First-principles data

Compound & Space group & Method & Computed E$_{g}$ [eV] & observed \\
\hline
AgCd2(BO3)2 & P-1 & HSE06 & 1.9 & - \\
Rb3Cr2SnBr9 & P-3m1 & r²SCAN+U+rVV10 & 0.0 & - \\
C22H10O4 & P-1 & HSE06 & 2.7 & - \\
trigonal cesium hexachlorouranate(IV) & #164 & HSE06 & 3.2 & optical gap = 3.17 eV (single crystal, UV absorption at 200-400 nm) \\